* hematite (Fe2O3): r2SCAN+U volume 10.1 Å³/atom [experiment: volume 10.06 Å³/atom (diffraction)]
* TiNbVO6 (Pc): derived from displacements and Berry phases for the dielectric response (r2SCAN) mean frequency of the polar vibrations 185 cm⁻¹
* LiMgTi2TaC2O3 (P21/m), (113) surface: r2SCAN meta-GGA work function 3.31 eV
* Sc3BN (R-3m): DFT (PBEsol) logarithmic mean energy of the phonons that couple 36.3 meV, product of λ and the phonons' mean square energy 573 meV²
* AgScSe2 (P-3m1): perturbation theory (r2SCAN) electronic permittivity, as AMSET was given it 10.2
* Cs2Ag2Cu2TaVTe8 (P21), temperature: 300: r2SCAN+rVV10 lattice thermal conductivity along c at 300 K by the Boltzmann equation in r2SCAN 0.28 W/(m K)
* NaBC5 (P-6m2): HSE06 hybrid DFT theoretical least direct gap 0.90 eV, density 2.03 g/cm³, energy above competing phases 44 meV/atom
* Mg6GeO8 (Fm-3m): HSE06 hybrid DFT formation energy -2.61 eV/atom
* MoS2 (P63/mmc), carriers: holes: full matrix elements in PBEsol, on HSE06's bands hole mobility from full matrix elements 670 cm²/(V s)
* Cs3InSb2 (Immm): HSE06 hybrid DFT theoretical least direct gap 1.44 eV, theoretical band gap with spin-orbit coupling 1.25 eV
* Zn(OH)2·H2O (Cc): r2SCAN meta-GGA volume 8.9 Å³/atom
* Ca2PdSi (P21/m): r2SCAN meta-GGA volume 24.7 Å³/atom